DFT results

| compound | symmetry | case | theory | remark | volume per atom [Å3/atom] | observed |
|---|---|---|---|---|---|---|
| D1a Ni₄W | - | under uniaxial strain of -1.2% in the [110] direction | PET-OMat-S (machine-learned potential) | - | 11.6 | unstrained Ni4W (I4/m): volume = 11.67 Å³/atom (diffraction) |
| Ga₂In₂N₃As | P3m1, #156 | under uniaxial strain of +0.8% in the [0001] direction | PET-OMAD-S (machine-learned potential) | - | 16.1 | - |
| Li₂CaMgBr₆ (lithium calcium magnesium bromide) | R3, #146 | - | SevenNet-l3i5 (machine-learned potential) | - | 26.9 | - |
| Mg₃VNi₄ intermetallic | R3̄m, #166 | under uniaxial strain of -1.6% in the [112̄0] direction | r²SCAN | - | 13.1 | - |
| ordered Zr₀.₅Ti₀.₅Se₁.₅Te₀.₅ | Cm, #8 | - | r²SCAN+rVV10 | - | 25.4 | - |
| TiNiCu2 | P4/nmm | - | MACE-MPA-0 (machine-learned potential) | - | 12.9 | - |
| TiK₂Br₄I₂ | C2/m, #12 | P = 1.5 GPa | r²SCAN | - | 31.8 | - |
| Zn₂Sr intermetallic | Fd3̄m, #227 | - | PBEsol | - | 21.6 | Zn2Sr (Imma): volume = 24.28 Å³/atom (diffraction) |
| Hf2ZrPbO8 | P-42m | - | TPSS | - | 11.5 | - |
| ordered In₀.₅Sc₀.₅BN₂ | I4̄2m, #121 | - | PBEsol | - | 9.6 | - |
| AcLaBa₂O₄Br₂ | Amm2, #38 | - | r²SCAN+rVV10 | - | 24.2 | - |
| La₂MgGeO₆ | R3̄, #148 | under biaxial strain of -3% in the (0001) plane | MACE-MPA-0 (machine-learned potential) | - | 11.6 | - |
| L12 TiCo3 | Pm-3m | - | r²SCAN | doubtful | 11.5 | volume = 11.80 Å³/atom (diffraction) |
| LaCu₂Si (lanthanum copper silicide) | Cmcm, #63 | - | vdW-DF3-opt2 | - | 18.1 | - |
| MgRh₂CoC (magnesium rhodium cobalt carbide) | P4/mmm, #123 | - | rev-vdW-DF2 | - | 12.3 | - |
| 1T-PdSe₂ | P3̄m1, #164 | under uniaxial strain of -1.2% in the [0001] direction | HSE06 | - | 20.1 | unstrained PdSe2 (Pbca): volume = 21.20 Å³/atom (diffraction) |